Computed values

* BaBeH4 (Pnma): r²SCAN formation energy from the elements -0.53 eV per atom
* Ca₂HfO₃ (P6₃/mmc): r²SCAN computed smallest valence-to-conduction band separation at the same k-point 0.54 eV
* Zn24S23 (Pm): DFT-LDA formation energy from the elements -0.79 eV per atom
* Sc₃InO₆ (1 0 1) (Pcca): r²SCAN E_surf 1.41 J/m^2
* Mg₃W₄O₁₆ (P1̄): r2SCAN+U volume per atom 11.8 A^3/atom
* Ca₄Al₂Sb₂Se₃ (P6₃/mmc), neutral Se monovacancy, selenium chemical potential at its upper limit: r²SCAN formation enthalpy 5.16 eV
* LaBiOS2 (C2/m): r2SCAN+D4 net magnetization 0.00 μB/atom
* Sr₈Zn₄Ta₃SbO₂₀F₄ (P1̄): a hybrid's calculation of manganese's light (HSE06 ΔSCF on r2SCAN+U's structure, scaled to measurement) Mn²⁺ photoluminescence (PL) energy 1.44 eV
* Zr₂InC MAX phase (0001): GGA-PBEsol E_surf 1.70 J/m^2
* Sr₁₉O₁₈(O₂) (P4/n): r²SCAN net magnetization 0.00 μB/atom
* NiZnSn (F4̄3m): r²SCAN formation energy from the elements -0.16 eV per atom
* Ge6Si6TeS23 (P1): r2SCANh net magnetization 0.00 μB/atom
* Li₃Al₅Te₈ (P1): r2SCAN+rVV10 bulk modulus B0 31 GPa
* AlZr3Si2S3 (Pmmn): r²SCAN mass per unit volume 4.79 g/cc, E_hull (compound itself excluded from the hull) 27 meV per atom, cohesion energy 5.62 eV per atom, Fermi-level density of states 0.19 per eV per atom
* Hg5Cd12GeSe6S12 (Cm): r2SCAN+rVV10 volume per atom 26.0 A^3/atom
* brizziite (sodium antimonate): r²SCAN net magnetization 0.00 μB/atom